Calculated properties

Formula, Space group, Case, Theory, Remark, Result, observed
Ru5Ir6Co(001), "Immm, #71", t_film = 5.7 Å, DFT (r2SCAN), doubtful, density of states N(E) averaged over approximately EF ± 0.2 eV 1.262 states/eV per atom; spin polarization near the Fermi level -14.42 %; highest spin magnetic moment among all atomic sites 2.061 Bohr magnetons, -
ordered Mg0.125Cd0.5Zn0.375O, "P3m1, #156", "neutral Cd_i center, 48-atom supercell, elemental reference states", vdW-DF2, doubtful: it includes the strain energy of another functional's geometry, E_form 3.58 eV, -
Fe4Pt3Ni, "P4/mmm, #123", -, DFT (r2SCAN), -, min. optical phonon freq. at Γ (imag. as negative) 51.60 cm⁻¹, -
A15 Nb3Te, -, "In_Nb center, 1 out of 24", rev-vdW-DF2, -, density of states N(E) averaged over approximately EF ± 0.4 eV 0.619 states/eV per atom, -
YAgSe2, P-421m, "(001) surface, 4.3 Å film", TASK, -, ionization potential 6.06 eV, -
NbTi5Si6, "Immm, #71", "neutral C_i center, 24-atom supercell, elemental reference states", DFT (r2SCAN), -, E_form 1.66 eV, -
chlorargyrite (silver monochloride), -, "Co_Ag center, 1 out of 16", DFT-PBEsol, -, total magnetization of the cell 2.074 Bohr magnetons; highest spin magnetic moment among all atomic sites 1.930 Bohr magnetons, -
CdZn2SSe2, I-4m2, "P substituting for Se, 1 in 10", MACE-MPA-0+D3(BJ) (machine-learned potential), -, ΔE_sub 1.27 eV, -
InGa5Sb6, "P3m1, #156", "neutral In_Ga center (site 1 of 5), 48-atom supercell, elemental reference states", DFT-PBEsol, -, E_form 0.17 eV, -
GaAlS3, "Cmc2_1, #36", "free-standing 2D crystal, layer count 1", PET-OMat-S+D3(BJ) (machine-learned potential), -, E_form -0.94 eV atom⁻¹, -
Pb6S5Te(110), "P2/m, #10", t_film = 11.0 Å, hybrid DFT (HSE06), -, ionization potential 5.18 eV, -
La2Pd3Zn6, P-62m, "(10-10) surface, 19.8 Å film", hybrid DFT (HSE06), doubtful: it includes the strain energy of another functional's geometry, specific surface energy 1.06 J m-2, -
Nb4Ir5Zn, "P4/mmm, #123", -, vdW-DF3-opt1, doubtful: it includes the strain energy of another functional's geometry, E_form -0.49 eV atom⁻¹, -
Sr2Ag6Sn, "P-3m1, #164", -, DFT-PBEsol, -, E_form -0.24 eV atom⁻¹, -
Pd2Al(100), "Pnma, #62", t_film = 8.1 Å, WC, doubtful: it includes the strain energy of another functional's geometry, specific surface energy 1.93 J m-2, -
LaUAs2(110), "P4/mmm, #123", t_film = 8.8 Å, DFT-PBEsol, -, average distance from each atom to its closest neighbor 2.884 Å; film thickness measured between the outermost atomic centers 6.193 Å; minimum interatomic distance 2.765 Å, -
In3Ga4AsSb6, "P1, #1", "neutral V_Sb center (site 2 of 6), 28-atom supercell, elemental reference states", DFT-PBEsol, -, E_form 2.07 eV, -
MgY2S3, I4/mmm, -, DFT-PBEsol, -, "stiffness matrix element C33 194.6 GPa; stiffness matrix element C44 38.12 GPa; Poisson's ratio (Hill) 0.245; speed of sound (longitudinal, polycrystalline) 6.339 km s⁻¹; polycrystalline shear wave velocity 3.682 km s⁻¹; Debye temperature from elastic constants 451.3 K", -
ZrNbCN, "Pmm2, #25", "neutral V_Nb center (next to 4 C and 2 N), 32-atom host supercell", DFT (r2SCAN), -, mean radial displacement of the defect's first coordination shell (positive outward) 0.048 Å; greatest distance moved by any host atom 0.101 Å, -
CuNi5Se8, F-43m, -, DFT (LDA), -, density of states N(E) averaged over approximately EF ± 0.4 eV 0.617 states/eV per atom, -
K2CdGeSe4(100), "I-4, #82", t_film = 11.3 Å, HISS, -, ionization potential 6.27 eV, -
hcp metallic silver, -, "Nb_Ag center, with 2.78% niobium", r2SCAN+rVV10, -, density of states N(E) averaged over approximately EF ± 0.4 eV 0.365 states/eV per atom, -
V5Ir4Pt, "P4/mmm, #123", -, hybrid DFT (HSE06), doubtful: it includes the strain energy of another functional's geometry, E_form -0.60 eV atom⁻¹, -
ZrRh6Ge4, "P-6m2, #187", -, DFT (r2SCAN), -, density of states N(E) averaged over approximately EF ± 0.4 eV 0.449 states/eV per atom, -
BaMgAu2, -, "(11-20) surface slab, thickness: approx. 14 Å, indexing: ordered cell, substitution: Ag for outermost Au", HSE12, -, WF 3.12 eV, -
InAl3PAs3, P3m1, -, HISS, -, theoretical band gap Eg 2.03 eV, -
Ba4Mg2RhCu, "P-6m2, #187", -, DFT-PBEsol, -, density of states N(E) averaged over approximately EF ± 0.4 eV 0.876 states/eV per atom, -
TiTaRu6, "P4/mmm, #123", "neutral Ru_Ta center, 32-atom supercell, elemental reference states", DFT (r2SCAN), -, E_form 0.89 eV, -
Hf4P5, I4/m, -, PET-MAD-S 1.6 (machine-learned potential), -, bulk elastic modulus 107 GPa, -
Pb2SnSSe2(100), "Imm2, #44", t_film = 8.4 Å, DFT (r2SCAN), -, ionization potential 4.56 eV, -
ordered Sc0.5In0.5N(11-20), "P3m1, #156", t_film = 5.3 Å, N12, -, "theoretical direct gap Eg,dir 0.916 eV", -
chalcopyrite magnesium silicon diphosphide, "I-42d, #122", "Zn_Si center, 1 out of 16", hybrid DFT (HSE06), -, theoretical largest energy gap near the Fermi level 1.577 eV, "undoped MgSiP2 (chalcopyrite, I-42d): band gap 2.34 eV (UV-vis-NIR transmittance)"